DFT results

[r2SCAN+U] MnNpF6 in Fm-3m, cubic: mean atomic volume = 19.6 Å³ per atom
[r2SCAN+rVV10] Sr5PbSe6 in C2/m: mean atomic volume = 30.2 Å³ per atom
[DFT (r2SCAN)] Zr6CoRh5 in Immm: mean atomic volume = 17.6 Å³ per atom
[r2SCAN+U] Rb2NpI2Br4 in I4/mmm, tetragonal: mean atomic volume = 40.5 Å³ per atom
[DFT (r2SCAN)] Mg4ZnSn in R-3m: mean atomic volume = 24.0 Å³ per atom
[DFT (r2SCAN)] HfPd6Zn in P4/mmm, tetragonal: mean atomic volume = 15.2 Å³ per atom
[DFT (r2SCAN)] PtGaTaO6 in P42nm, tetragonal: mean atomic volume = 10.9 Å³ per atom
[DFT (r2SCAN)] CaFeAl11 in C2/m, monoclinic: mean atomic volume = 16.7 Å³ per atom
[DFT (r2SCAN)] Ca3Ag2In4 in C2/m, monoclinic: mean atomic volume = 25.6 Å³ per atom
[r2SCAN+rVV10] C4H4CdN4O6 in P21/c, monoclinic: mean atomic volume = 10.8 Å³ per atom [experiment: volume = 11.09 Å³/atom (150 K, diffraction)]
[DFT (r2SCAN)] Cs2WO4 in Pnma, orthorhombic: mean atomic volume = 23.5 Å³ per atom
[r2SCAN+rVV10] Cs2BaPb2Se4 in C2/m, monoclinic: mean atomic volume = 37.2 Å³ per atom